Simulation summary

Q: What does PBE+D3(BJ) give for a 2D sheet of Sb2S3?
A: The electron affinity is 5.18 eV.

Q: What does DFT (PBEsol) give for TiW (space group P3m1)?
A: The energy of formation is 0.28 eV per atom.

Task: estimate the PET-OMAD-S+D3(BJ) (machine-learned potential) result for ordered Ge2.5Si0.5N4 (space group R-3m, no. 166) (uniaxially strained by -3.6% along [1-100]).
Answer: volume 9.3 Å³ per atom

Task: estimate the revTPSS result for AgNiRu2 (space group R-3m, no. 166).
Answer: density of states within about 0.2 eV of the Fermi level 1.298 states/eV per atom and mean Fermi velocity 3.129 10⁵ m/s

Q: What does DFT (PBEsol) give for perovskite TiEuO3 (space group Pm-3m, no. 221)?
A: The largest spin moment on one atom is 6.493 μB.

Task: estimate the DFT (PBEsol) result for cubic perovskite GeTiO3 (remark: without LO-TO splitting).
Answer: top optical phonon 584 cm⁻¹

Q: What does DFT (PBE) give for MgZn3O4 (space group Pc)?
A: The density is 4.788 g/cm³, the mean distance to the nearest neighbour is 1.993 Å, the lattice constant a is 5.659 Å, the lattice constant b is 6.530 Å, the lattice constant c is 5.668 Å and the β of the conventional cell is 109.6 °.

Q: What does AM05 give for SiC (space group R-3m, no. 166) (uniaxially strained by -0.8% along [11-20])?
A: The volume is 11.0 Å³ per atom.
As measured, unstrained SiC (R3m) has a volume of 10.33 Å³/atom (diffraction).

Task: estimate the rev-vdW-DF2 result for ReMoSe4 (space group P-6m2, no. 187) (constrained to the MoReS4 lattice).
Answer: density of states within about 0.2 eV of the Fermi level 0.462 states/eV per atom

Task: estimate the PET-OMAD-S (machine-learned potential) result for Pb2CGe (space group R3m).
Answer: lowest optical phonon at the zone centre (negative if imaginary) 38.06 cm⁻¹

Task: estimate the DFT (PBE) result for Zn2TiSiO6 (space group P4/mmm).
Answer: calculated band gap 0.00 eV

Task: estimate the DFT-LDA result for RuNi (space group P4/mmm) (+3% uniaxial strain along [100]).
Answer: volume 11.7 Å³ per atom

Q: What does HSEsol give for a sheet of ZnCl2 (on the lattice of NiCl2)?
A: The calculated band gap is 6.17 eV.

Task: estimate the DFT (PBEsol) result for AlInZn3O6 (space group R3m, no. 160) (uniaxially strained by -3.6% along [1-100]).
Answer: lattice constant c 41.67 Å, density 5.768 g/cm³, mean distance to the nearest neighbour 1.946 Å, shortest distance from O to its first shell of neighbours 1.850 Å, longest distance from O to its first shell of neighbours 2.186 Å and mean transverse strain 1.250 %

Task: estimate the optB88-vdW result for InNaCs2Cl6 (space group Fm-3m, no. 225) ((001) in-plane biaxial strain of -1.6%).
Answer: calculated smallest direct gap 2.892 eV
Measurements on unstrained InNaCs2Cl6 (Fm-3m) find an optical gap of 4.9 eV (powder, UV-vis absorption).

Task: estimate the DFT (PBEsol) result for PtRu2 (space group P6_3/mmc, no. 194) (constrained to the Ru2Ni lattice).
Answer: density of states within about 0.2 eV of the Fermi level 0.973 states/eV per atom, Drude plasma energy (mean over directions) 7.827 eV, Drude plasma energy (in the basal plane) 7.977 eV, Drude plasma energy (along c) 7.518 eV, resistivity times mean free path, ρλ (mean over directions) 4.721 10⁻¹⁶ Ω m² and resistivity times mean free path, ρλ (in the basal plane) 4.683 10⁻¹⁶ Ω m²

Task: estimate the WC result for SnCs2I6 (space group Fm-3m, no. 225) (uniaxially strained by -2% along [111]) (remark: without LO-TO splitting).
Answer: top optical phonon 165 cm⁻¹

Task: estimate the DFT-LDA result for Ag4Zr3Ge2 (space group P-62m, no. 189) ((0001) in-plane biaxial strain of -3%).
Answer: calculated band gap 0.00 eV

Q: What does DFT-LDA give for low cristobalite (SiO2) (applied [110]–[001] shear of +1.12%)?
A: The calculated smallest direct gap is 6.794 eV.
Measurements on unstrained SiO2 (P42/mnm) find an optical gap of 8.75 eV (single crystal, 290 K, optical absorption threshold).

Task: estimate the WC result for AlAuCu2 (space group F-43m, no. 216).
Answer: density of states within about 0.2 eV of the Fermi level 0.262 states/eV per atom and mean Fermi velocity 12.23 10⁵ m/s

Q: What does DFT (PBEsol) give for Zn7S6Se (space group Imm2)?
A: The mean electron mass is 0.16 electron masses.

Task: estimate the SevenNet-0 (machine-learned potential) result for CuLiO (space group Cmcm, no. 63).
Answer: energy of formation -1.12 eV per atom
Experiment gives CuLiO (I4/mmm) a formation enthalpy of -391.9 kJ/mol (powder, 298 K, oxide melt drop solution calorimetry).

Q: What does r2SCAN+rVV10 give for Ti2NF2I (space group Pmmm, no. 47) (constrained to the Ti2NF2Br lattice)?
A: The density of states within about 0.2 eV of the Fermi level is 0.323 states/eV per atom.

Q: What does DFT-LDA give for ordered Sc0.5Ga0.5N (space group C2/m, no. 12) ((001) in-plane biaxial strain of +2%)?
A: The calculated band gap is 1.00 eV.

Task: estimate the optB88-vdW result for Cd3SSeTe (space group Imm2, no. 44) (constrained to the Hg3SSeTe lattice).
Answer: mean electron mass 0.06 electron masses

Task: estimate the DFT (PBE) result for Sn2CuCdO6 (space group R3, no. 146).
Answer: energy of formation -1.20 eV per atom

Q: What does PBEsol+D3 give for Zn2CdMg3O6 (space group Cm, no. 8) ((001) in-plane biaxial strain of +1.2%)?
A: The calculated smallest direct gap is 1.552 eV.

Q: What does DFT (PBE) give for BiSbSe3 (space group Immm, no. 71)?
A: The lattice constant a is 4.133 Å, the lattice constant b is 6.027 Å, the lattice constant c is 22.26 Å, the density is 6.801 g/cm³ and the mean distance to the nearest neighbour is 2.905 Å.

Task: estimate the GFN1-xTB (tight binding) result for ordered Zr0.25Ti0.75N (space group Pm-3m, no. 221) (uniaxially strained by +1% along [001]).
Answer: energy relative to the unstrained cell 1.088 meV/atom and uniaxial stress, positive in tension 3.237 GPa

Q: What does DFT (PBE) give for ordered PbGe0.5Sn0.5 (space group P3m1, no. 156)?
A: The density of states within about 0.2 eV of the Fermi level is 0.306 states/eV per atom and the mean Fermi velocity is 3.929 10⁵ m/s.

Q: What does PET-OMat-S (machine-learned potential) give for CrWP2Cl2 (space group P-6m2, no. 187) (remark: doubtful: it includes the strain energy of another functional's geometry)?
A: The energy of formation is 0.01 eV per atom.

Task: estimate the r2SCAN meta-GGA result for α-NaOH.
Answer: hole mass (harmonic mean over directions) 1.474 m_e